FeRh2Pd in P4/mmm, no. 123 | DFT-r2SCAN | volume: 13.8 Å³/atom
Ti6C5O in P4/mmm, no. 123 | DFT-r2SCAN | volume: 10.1 Å³/atom
La3Nd4Al8ThO24 in R32, no. 155 | DFT-r2SCAN | volume: 10.7 Å³/atom
yttrium metaborate in C2/c, no. 15 | r2SCAN+rVV10 | volume: 9.5 Å³/atom
HfMnBi in P4/nmm, no. 129, no spin | DFT-r2SCAN | volume: 20.0 Å³/atom
zinc-blende mercuric telluride | r2SCAN+rVV10 | volume: 34.7 Å³/atom; vs experiment: volume 33.70 Å³/atom (diffraction)
K2Li2NbAlAs4 in C222, no. 21 | DFT-r2SCAN | volume: 24.2 Å³/atom
Ru11BrClO47 in P1, no. 1 | optB86b-vdW | volume: 15.9 Å³/atom
Co4AlSi3 in Im-3m, no. 229 | DFT-r2SCAN | volume: 10.6 Å³/atom
V4Si3O16 in I-43d, no. 220 | r2SCAN+U | volume: 18.9 Å³/atom
β-cuprous iodide in P-3m1, no. 164 | r2SCAN+D4 | volume: 26.5 Å³/atom; vs experiment: CuI (F-43m): volume 29.08 Å³/atom (diffraction)
SrPbIn2Ge8N14 in P3, no. 143 | DFT-r2SCAN | volume: 12.8 Å³/atom
Ag15Cd8ZnGe7BSe32 in P1, no. 1 | DFT-PBEsol | volume: 25.2 Å³/atom
MnTiN2 in Pna2_1, no. 33 | DFT-HSE06 | volume: 12.4 Å³/atom
YPt2B in P6_222, no. 180 | DFT-r2SCAN | volume: 16.3 Å³/atom
Y4RhSn4 in C2/m, no. 12 | DFT-r2SCAN | volume: 25.6 Å³/atom
silicon dioxide in I-42d, no. 122 | DFT-r2SCAN | volume: 11.1 Å³/atom; vs experiment: SiO2 (P3221): volume 12.57 Å³/atom (diffraction)
Be3(SH)2Se2 in Fdd2, no. 43 | r2SCAN+rVV10 | volume: 15.9 Å³/atom
Mg2GeSeBr2Cl2 in P3m1, no. 156 | DFT-r2SCAN | volume: 26.6 Å³/atom
CsHf3Te3 in P6_3/m, no. 176 | r2SCAN+rVV10 | volume: 33.2 Å³/atom
ZrCoNi4 in F-43m, no. 216 | DFT-r2SCAN | volume: 12.4 Å³/atom
Hf3BeSi2Te in Cmcm, no. 63 | r2SCAN+rVV10 | volume: 18.2 Å³/atom
CrTiN2 in R-3m, no. 166 | DFT-r2SCAN | volume: 9.2 Å³/atom
La2IrCl2 in P-3m1 | DFT-r2SCAN | volume: 29.7 Å³/atom
VWO5 in P-1, no. 2 | r2SCAN+U | volume: 12.9 Å³/atom
B6N5 in P21/c | DFT-r2SCAN | volume: 9.3 Å³/atom
HfTi2O6 in Pbcn, no. 60 | r2SCAN+U | volume: 10.5 Å³/atom
CuAlGeSiP4 in Pc, no. 7 | DFT-r2SCAN | volume: 18.9 Å³/atom
ScSiTe in P4/nmm, no. 129 | r2SCAN+rVV10 | volume: 21.2 Å³/atom
Na2BaAl4Si4 in I4/mmm | DFT-r2SCAN | volume: 21.7 Å³/atom
VFe7RuPd in P4mm, no. 99 | DFT-r2SCAN | volume: 12.5 Å³/atom
Mg4NiO5 in Fdd2, no. 43 | DFT-r2SCAN | volume: 9.4 Å³/atom